LDA run on RbScO2 (space group R-3m, #166) (remark: without LO-TO splitting) finished: top optical phonon = 529 cm-1
PBE run on TaRe (space group Cmmm), -0.5% uniaxial strain along [010] finished: lowest optical phonon at the zone centre (negative if imaginary) = 135.9 cm⁻¹
GFN1-xTB (tight binding) run on Sn2Ge3Si7 (space group Cm, #8), uniaxially strained by +3% along [001] finished: volume = 24.3 Å³/atom
PBE run on Al2CS (space group R3m, #160), uniaxially strained by -1% along [11-20] finished: volume = 15.8 Å³/atom
AM05 run on cubic perovskite lanthanum cobalt oxide finished: density of states within about 0.2 eV of the Fermi level = 0.861 states/eV per atom, spin polarisation near the Fermi level = -80.20 %
HSE06 run on ScAl3B2N6 (space group P3m1), at 16 GPa finished: theoretical smallest direct gap = 4.420 eV
PBEsol run on TaNbO4 (space group I4_1md, #109) finished: density of states within about 0.4 eV of the Fermi level = 0.440 states/eV per atom
HSE06@PBE run on GaAlN2 (space group Cm), -0.5% uniaxial strain along [010] finished: theoretical smallest direct gap = 4.260 eV
WC run on Ba2ScGaO4F2 (space group I4/mmm, #139), (110)-plane biaxial strain: +1% finished: volume = 13.7 Å³/atom
PBEsol run on antiperovskite Ti3AlN finished: energy of formation = -1.06 eV/atom
PBEsol run on Pt3NiGe2Si2 (space group Pm) finished: volume = 14.8 Å³/atom
PBE run on NaCl-type caesium iodide, (001)-plane biaxial strain: +1.5% finished: volume = 62.3 Å³/atom; vs lab value: unstrained CsI (Pm-3m): volume = 47.62 Å³/atom (diffraction)
SevenNet-0 (machine-learned potential) run on HfTi2VS8 (space group Pmmm), +2% biaxial strain in the (100) plane finished: energy relative to the unstrained cell = 5.682 meV/atom, mean in-plane stress, positive in tension = 2.227 GPa
PBEsol run on FeNiO2 (space group C2/m, #12), uniaxially strained by -0.5% along [010] finished: longest distance from O to its first shell of neighbours = 2.110 Å, mean transverse strain = 0.165 %
r2SCAN run on Rb3K2Fe3O6 (space group I-42d, #122) finished: largest spin moment on one atom = 3.840 μB
HSE06 run on scandium(III) oxide (Sc2O3) (space group R-3c, #167), uniaxially strained by +1% along [0001] finished: theoretical smallest direct gap = 6.199 eV; vs lab value: unstrained Sc2O3 (Ia-3): band gap = 6.0 eV (approximate)
PBE run on LuMnGe (space group Pnma, #62) finished: net moment = 0.00 μB/atom
LDA run on MgZn2O3 (space group Imm2, #44) finished: lattice constant a = 3.203 Å, lattice constant b = 9.566 Å, lattice constant c = 4.482 Å, density = 4.912 g/cm³, mean distance to the nearest neighbour = 1.948 Å
LDA run on CaRuO3 (space group I4/mcm) (remark: doubtful) finished: volume = 11.0 Å³/atom; vs lab value: CaRuO3 (Pnma): volume = 11.29 Å³/atom (diffraction)
PET-MAD-S 1.6 (machine-learned potential) run on RbAgI2 (space group P-3m1, #164), at a pressure of 4 GPa finished: volume = 32.6 Å³/atom
MACE-MPA-0 (machine-learned potential) run on PdAu (space group Pm-3m, #221) finished: energy of formation = -0.07 eV/atom
PBEsol run on AuCuAl2 (space group P-3m1, #164) finished: lattice constant a = 3.845 Å, lattice constant c = 5.145 Å, density = 7.926 g/cm³, mean distance to the nearest neighbour = 2.517 Å
PBE run on ZrTiSiGe (space group Pm, #6), +1.6% strain along [010], no Poisson relaxation finished: density of states within about 0.4 eV of the Fermi level = 0.413 states/eV per atom
PBE run on ScVPSb (space group P6_3mc, #186), at a pressure of 10 GPa finished: change in volume = -7.838 %
AM05 run on KLaTi2O6 (space group P4/mmm), -2.4% biaxial strain in the (001) plane, other dimensions held (remark: doubtful) finished: hole mass (harmonic mean over directions) = 1.129 m_e
AM05 run on Sr2TiFeO6 (space group Fm-3m, #225), in the Sr2HfFeO6 lattice finished: net moment = 0.34 μB/atom
PBEsol run on SrC2N2Se2 (space group C2/c, #15) (remark: doubtful) finished: hole mass (harmonic mean over directions) = 1.633 m_e
LDA run on Ge5HfN8 (space group I-4) finished: volume = 11.7 Å³/atom
PBEsol run on Cd4SSeTe2 (space group Pm, #6), at a pressure of 2 GPa finished: lowest optical phonon at the zone centre (negative if imaginary) = 16.35 cm⁻¹
BLYP run on B2NP (space group P3m1), +1% uniaxial strain along [1-100], other dimensions held finished: theoretical band gap = 1.07 eV
r2SCAN run on CsPbBr2Cl (space group P4/mmm, #123), (100)-plane biaxial strain: +0.8% finished: volume = 40.7 Å³/atom
PBEsol run on Mn2Cu3 (space group I4/mmm), +1% uniaxial strain along [100] finished: density of states within about 0.2 eV of the Fermi level = 0.630 states/eV per atom, spin polarisation near the Fermi level = -42.39 %, largest spin moment on one atom = 3.450 μB, energy relative to the unstrained cell = -0.005 meV/atom, uniaxial stress, positive in tension = -0.032 GPa